GeMgP$_{2}$ (I$\bar{4}$2d, tetragonal) (P = 4.5 GPa) was studied in HSE06, where its mean atomic volume equals 20.8 A^3/atom.

Within r²SCAN, Hf3Ti3Ge2Si (P-62m) is found to have a mean atomic volume of 17.4 A^3/atom.

AgCdCuY (F$\bar{4}$3m, cubic) was studied in optPBE-vdW, where its mean atomic volume equals 20.2 A^3/atom.

Within LDA, CuRhSnTi (F$\bar{4}$3m, cubic) is found to have a mean atomic volume of 14.7 A^3/atom.

Within r²SCAN, CoPd$_{6}$Ta (P$\bar{6}$m2, hexagonal) is found to have a mean atomic volume of 14.7 A^3/atom.

Ag$_{4}$InSb$_{2}$Sn (P$\bar{4}$m2, tetragonal) was studied in PBEsol, where its mean atomic volume equals 21.1 A^3/atom.

PbHfO3 (P4mm) was studied in r²SCAN, where its mean atomic volume equals 14.1 A^3/atom. In experiments on PbHfO3 (Pbam), the volume is 14.12 Å³/atom (diffraction).

Ca$_{6}$In$_{2}$O (Fm$\bar{3}$m, cubic) ((110)-plane biaxial strain: +1%) was studied in r²SCAN, where its mean atomic volume equals 27.8 A^3/atom.

Al$_{4}$Ba (I4/mmm, tetragonal) ((001)-plane biaxial strain: +0.75%) was studied in r²SCAN, where its mean atomic volume equals 23.8 A^3/atom.

Within vdW-DF3-opt1, PPd$_{5}$ (Cmme, orthorhombic) is found to have a mean atomic volume of 14.6 A^3/atom.

AgIn$_{2}$NiPd$_{2}$ (P3m1, trigonal) was studied in MACE-MPA-0 (machine-learned potential), where its mean atomic volume equals 16.8 A^3/atom.

Within r²SCAN, AgF$_{6}$Rb$_{2}$Tl (Fm$\bar{3}$m, cubic) is found to have a mean atomic volume of 18.4 A^3/atom.

ordered Sn$_{0.2}$Ge$_{0.4}$Si$_{0.4}$ (Imm2, orthorhombic) ([100] axis strained uniaxially by +3%) was studied in GFN1-xTB (tight binding), where its mean atomic volume equals 25.0 A^3/atom.

CoY (Cmcm, orthorhombic) was studied in r²SCAN, where its mean atomic volume equals 20.1 A^3/atom.

HfZr2Pt4Bi4 (I-42m) was studied in r²SCAN, where its mean atomic volume equals 24.6 A^3/atom.

Pb$_{3}$S$_{2}$Se$_{4}$Zn$_{3}$ (Cm, monoclinic) was studied in HSE06, where its mean atomic volume equals 29.0 A^3/atom.